First-principles data

Crystal  Symmetry  Functional  Mean atomic volume [Å³/atom]  experiment
antifluorite potassium oxide  -  LDA  19.7  volume = 22.22 Å³/atom (diffraction)
otavite (cadmium carbonate)  No. 167  MACE-MPA-0 (a learned potential that was trained on PBE), at its own relaxed structure and not DFT's  12.0  volume = 11.39 Å³/atom (diffraction)
CeCo3B2  P6/mmm  vdW-DF2  11.8  volume = 11.23 Å³/atom (diffraction)
hcp cadmium  No. 194  BLYP  27.3  volume = 21.59 Å³/atom (diffraction)
Cs2Hg6S7  P42nm  optB86b-vdW  27.7  volume = 27.62 Å³/atom (215 K, diffraction)
MgBr2  P-3m1  GGA-PBE  31.4  -
Pb2O3  P21/c  HSE  15.5  volume = 15.28 Å³/atom (diffraction)
cubic tantalum carbide  -  OFR2  11.1  volume = 11.04 Å³/atom (diffraction)
rhombohedral PrAlO3 (praseodymium aluminate)  No. 167  revTPSS  10.8  volume = 10.78 Å³/atom (diffraction)
cubic Yb (ytterbium)  No. 225  HSE  43.9  Yb (P63/mmc): volume = 41.63 Å³/atom (diffraction)
bcc rubidium  -  B3LYP  94.9  volume = 88.23 Å³/atom (77 K, diffraction)
L12 CrPt3  Pm-3m  B3LYP  15.7  volume = 14.52 Å³/atom (diffraction)